Crystal; Symmetry; System; experiment; Functional; Result
WSSe; P3m1; -; -; WC; "average DOS within approximately ±0.2 eV of the Fermi level 0.372 states/eV per atom; Fermi velocity averaged over the Fermi surface 3.754 10⁵ m/s"
ZrTiC2; P2/m; -; -; optB86b-vdW; formation energy -0.12 eV/atom
tetrataenite (FeNi); -; input structure: Cmmm, No. 65; Fe0.5Ni0.5 (alloy, Fm-3m): saturation moment per atom 1.69 μB (experimental value quoted from Swartzendruber et al.); PBEsol; total magnetic moment per atom 1.62 μB/atom
monoclinic ZrO2; P21/c; -; -; PBEsol; energy relative to the fluorite phase -47.02 meV/atom
Zr3Si3N8; R-3m; -; -; WC; average volume per atom 11.0 Å^3/atom
akimotoite (MgSiO3); R-3; -; MgSiO3 (enstatite, Pbca): band gap 8.8 eV (300 K, normal-incidence specular reflectance); GW (G0W0@PBE); calculated minimum vertical band gap 8.562 eV
TaBiCa2O6; I4/m; -; -; PBE; electron effective mass 0.68 mₑ
CSi5; P3m1; -; -; PET-OMat-S (machine-learned potential); formation energy 0.25 eV/atom